{"formula": "Ni6SnSe2(100) surface", "sg": "I4mm, no. 107", "case": "t_film = 3.6 Å", "xc": "r2SCAN+rVV10", "workfunction [eV]": 4.61}
{"formula": "Ca2IrNi4Sb3", "sg": "C222, no. 21", "case": "Ge_{Sb} (4-fold site), 1 out of 9", "xc": "DFT (r2SCAN)", "N(E) within ~0.4 eV of E_F [states/eV per atom]": 0.816}
{"formula": "Sc3HfO6", "sg": "P21/m", "xc": "DFT (r2SCAN)", "N(E) within ~0.4 eV of E_F [states/eV per atom]": 0.154, "Hill shear modulus [GPa]": 94.58, "E_Hill [GPa]": 245.7, "Voigt-Reuss-Hill Poisson ratio ν_VRH": 0.299, "longitudinal acoustic velocity (polycrystalline average) [km/s]": 7.299, "polycrystalline transverse sound velocity [km/s]": 3.910}
{"formula": "hexagonal gallium(II) sulfide", "xc": "DD-RSH-CAM", "theoretical maximum gap around the Fermi energy [eV]": 2.621, "theoretical gap between the highest occupied and lowest unoccupied levels [eV]": 2.621, "measured": "band gap 2.4 eV (approximate)"}
{"formula": "Ti6SnSb2(10-10) surface", "sg": "P-62m, no. 189", "case": "t_film = 18.6 Å", "xc": "DFT (PBEsol)", "workfunction [eV]": 3.97}
{"formula": "IrAsTe", "sg": "Pca21", "xc": "DFT (PBEsol)", "softest optical mode frequency at q = 0 (negative if unstable) [cm-1]": 101.9}
{"formula": "LaAuBi", "sg": "P63/mmc, no. 194", "case": "V_{Bi}⁰, 36-site supercell, all Δμ = 0 relative to the elemental phases", "xc": "vdW-DF2", "remark": "doubtful: it includes the strain energy of another functional's geometry", "ΔE_f [eV]": 0.41}
{"formula": "Cr2PdTe6", "sg": "P-31m, no. 162", "case": "nanosheet, number of layers: 2", "xc": "vdW-DF-C09", "N(E) within ~0.2 eV of E_F [states/eV per atom]": 0.460, "spin polarisation near the Fermi level [%]": 28.83, "largest single-site spin moment (m_max) [μB]": 2.789}
{"formula": "CsZnInP2", "sg": "C2/m", "xc": "hybrid DFT (HSE06)", "theoretical minimum vertical band gap [eV]": 1.650}
{"formula": "Pt4Cu3Al3", "sg": "P1", "xc": "DFT (PBEsol)", "N(E) within ~0.4 eV of E_F [states/eV per atom]": 0.404}
{"formula": "Ag3ZnIn3", "sg": "P63/mmc", "xc": "r2SCAN+D3(BJ)-ATM", "enthalpy of formation [eV atom⁻¹]": 0.02}
{"formula": "hedyphane (Ca2Pb3As3O12Cl)", "xc": "hybrid DFT (HSE06)", "atomic volume [A^3/atom]": 15.5, "measured": "volume 15.23 Å³/atom (diffraction)"}
{"formula": "Y4Ru3In", "sg": "P4/mmm, no. 123", "case": "Ga_{In}, 1 out of 4", "xc": "DFT (r2SCAN)", "N(E) within ~0.4 eV of E_F [states/eV per atom]": 0.526}
{"formula": "Ba2GeNAs(010) surface", "sg": "P21/m, no. 11", "case": "t_film = 10.4 Å", "xc": "DFT (PBEsol)", "theoretical VBM–CBM gap [eV]": 0.22}
{"formula": "NiCuTe(001) surface", "sg": "P4/nmm, no. 129", "case": "t_film = 5.8 Å", "xc": "HSE03", "workfunction [eV]": 4.67}
{"formula": "In5Ga3Se7S", "sg": "P1", "case": "neutral Se interstitial, 32-atom cell, from the pure elements", "xc": "r2SCAN+D3(BJ)", "ΔE_f [eV]": 1.99}
{"formula": "La3CuGeS7", "sg": "P63, no. 173", "xc": "hybrid DFT (HSE06)", "theoretical maximum gap around the Fermi energy [eV]": 2.714, "theoretical gap between the highest occupied and lowest unoccupied levels [eV]": 2.714, "measured": "band gap 2.57 eV (hexagonal, approximate)"}
{"formula": "Ru3CuAl4", "sg": "P4/mmm, no. 123", "case": "V_{Ru}⁰ (site 1 of 3), 32-site supercell, all Δμ = 0 relative to the elemental phases", "xc": "hybrid DFT (HSE06)", "remark": "doubtful: it includes the strain energy of another functional's geometry", "ΔE_f [eV]": 1.63}
{"formula": "ordered Sn0.2Si0.8", "sg": "Imma, no. 74", "case": "Si_{i}⁰, 50 atoms per supercell", "xc": "hybrid DFT (HSE06)", "remark": "doubtful: the moment doesn't fit the electron count, so bands are partly filled on this k-mesh", "theoretical maximum gap around the Fermi energy [eV]": 0.279, "theoretical gap between the highest occupied and lowest unoccupied levels [eV]": 0.000, "total spin moment per cell [μB]": 0.999, "largest single-site spin moment (m_max) [μB]": 0.120}
{"formula": "MnAuO3", "sg": "P-1, no. 2", "case": "H_{O} (next to 1 Au and 2 Mn), 1 out of 18", "xc": "DFT (PBEsol)", "remark": "not the ground state; doubtful: the moment doesn't fit the electron count, so bands are partly filled on this k-mesh", "total spin moment per cell [μB]": 21.2, "largest single-site spin moment (m_max) [μB]": 3.193}
{"formula": "YCoSb2(100) surface", "sg": "P4/nmm, no. 129", "case": "t_film = 8.5 Å", "xc": "v2-sregTM", "net magnetic moment μ [μB per atom]": 0.25}
{"formula": "Ga2Al3O8", "sg": "C2/m, no. 12", "case": "P_{O} (site 1 of 3), 1 out of 16", "xc": "DFT (LDA)", "remark": "doubtful: it includes the strain energy of another functional's geometry", "ΔE_sub [eV]": 5.67}
{"formula": "LiCrBr4", "sg": "P2/m", "xc": "HISS", "theoretical VBM–CBM gap [eV]": 2.91}
{"formula": "Ti3SiN2", "sg": "P63/mmc, no. 194", "case": "Ge_{Si}, 1 out of 8", "xc": "r2SCAN+D3(BJ)-ATM", "ΔE_sub [eV]": 0.12}